Calculated properties

When La₂SnTe (R3̄m, #166) is calculated with r2SCAN meta-GGA, the lowest optical phonon at the zone centre (negative if imaginary) is 90.51 cm⁻¹. We ran r2SCAN meta-GGA on LuNi2B2C (I4/mmm) (+1.5% uniaxial strain along [001], other dimensions held) and found that its density of states within about 0.2 eV of the Fermi level is 0.494 states/eV per atom, its Drude plasma energy (mean over directions) is 4.787 eV, its Drude plasma energy (in the basal plane) is 4.800 eV, its Drude plasma energy (along c) is 4.762 eV, its resistivity times mean free path, ρλ (mean over directions) is 9.624 10⁻¹⁶ Ω m² and its resistivity times mean free path, ρλ (in the basal plane) is 9.796 10⁻¹⁶ Ω m². As measured, LuNi2B2C (I4/mmm) has a plasma energy of 3.3 eV (in the basal plane, at room temperature, by infrared reflectance, on a single crystal). As measured, unstrained LuNi2B2C (I4/mmm) has a plasma energy of 4 eV (single crystal) and a plasma energy of 4 eV (quoted from Bommeli et al. 1997).